Calculated properties

Compound, Space group, Case, Method, Remark, Result, experiment
Ru3PtNi3Ge4, P3m1, (0001)-plane biaxial strain: -2.25%, DFT (PBEsol), -, electronic density of states near the Fermi level (within about 0.4 eV) 0.709 states/eV per atom; ΔE vs. the undeformed cell 14.97 meV per atom; mean in-plane normal stress in the tension-positive convention -7.421 GPa, -
Zn2SSe, P-4m2, (001)-plane biaxial strain: +1.5%, DFT (PBEsol), -, ΔE vs. the undeformed cell 2.014 meV per atom; mean in-plane normal stress in the tension-positive convention 1.174 GPa, -
ScAlN2, P-6m2, in the unit cell of InAlN2, PBEsol+SOC, -, calculated E_g (direct) 1.553 eV, -
In2SeS, P-3m1, -, PBE+D3, -, bulk modulus B 31 GPa, -
InGaAl2N4, Ama2, -, DFT (LDA), doubtful: it includes the strain energy of another functional's geometry, E_f -1.1 eV/atom, -
InGa2ScN4, P3m1, -, DFT (PBE), -, calculated bandgap energy 1.2 eV, -
Ge2Si9C, P3m1, -, PET-MAD-S 1.6 (machine-learned potential), -, G_H 58.44 GPa; Young's modulus (Voigt–Reuss–Hill average) 144.8 GPa; second-order elastic constant C11 169.7 GPa; second-order elastic constant C12 57.07 GPa; second-order elastic constant C13 39.58 GPa; second-order elastic constant C33 222.0 GPa, -
LiCo3Fe3Ge4, R3m, (11-20)-plane biaxial strain: +0.5%, DFT (PBE), -, unit-cell edge length c 19.21 Å; density ρ 7.637 g/cc; mean nearest-neighbour distance 2.425 Å; d_min(Ge–first shell) 2.398 Å; longest Ge–X distance (X = first-shell neighbor) 2.572 Å; ε_zz (z normal to the (11-20) plane) -0.339 %, -
SrYCoO4, Cmcm, ordered Amm2 structure with 78% unlike-atom pairs, vdW-DF-cx, -, electronic density of states near the Fermi level (within about 0.4 eV) 0.370 states/eV per atom, -
HfCd2, P63/mmc, -, DFT (PBEsol), -, density ρ 11.08 g/cc; mean nearest-neighbour distance 2.888 Å; unit-cell parameter a 5.594 Å; unit-cell edge length c 8.918 Å; Hf-site bond length averaged over the 16 nearest neighbours 3.285 Å, -
CsYNi4As4, C2/m, -, MACE-MPA-0 (machine-learned potential), -, bulk modulus B 44 GPa, -
Co2NiAl4, Cm, -, DFT (PBEsol), -, E_f -0.5 eV/atom, -
ScAl3O6, Cm, in the unit cell of GaAl3O6, DFT (LDA), -, calculated E_g (direct) 3.847 eV, -
Hf3Ge2, P4/mbm, "under uniaxial strain of +3.6% in the [110] direction, other dimensions fixed", DFT (r2SCAN), -, electronic density of states near the Fermi level (within about 0.2 eV) 0.608 states/eV per atom; ΔE vs. the undeformed cell 17.85 meV per atom; uniaxial stress σ (positive in tension) 8.022 GPa, -
YZnIn, Imma, -, DFT (PBE), -, electronic density of states near the Fermi level (within about 0.2 eV) 0.829 states/eV per atom, -
zinc-blende gallium antimonide, F-43m, -, DFT (PBEsol), -, density ρ 5.572 g/cc; mean nearest-neighbour distance 2.646 Å; unit-cell parameter a 6.111 Å; Ga-site bond length averaged over the 4 nearest neighbours 2.646 Å, "density = 5.62 g/cm³ (298 K), a = 6.096 Å (zincblende, 300 K)"